First-principles data

[HSE06] MgZn2S3 (P3m1): mean atomic volume = 20.9 Å³/atom
[PET-OMat-S (machine-learned potential)] ScMoV4 (F-43m): mean atomic volume = 15.2 Å³/atom
[r2SCAN+SOC] AgAu2TeSe3I (Cm): mean atomic volume = 29.2 Å³/atom
[MACE-MPA-0 (machine-learned potential)] V4CN3 (Pmm2): mean atomic volume = 8.9 Å³/atom
[PBEsol] WP2 (C2/m): mean atomic volume = 14.4 Å³/atom [measured: volume 14.60 Å³/atom (diffraction)]
[PBEsol] BaEu4Ca (P4/mmm): mean atomic volume = 41.4 Å³/atom
[PET-MAD-S 1.6 (machine-learned potential)] Hf5Zn (P-62m): mean atomic volume = 20.9 Å³/atom
[SevenNet-0 (machine-learned potential)] Y2Zr2Ag (I4/mmm) (remark: doubtful: it relaxed to a cell whose proportions differ from the given one's by over 8%): mean atomic volume = 25.8 Å³/atom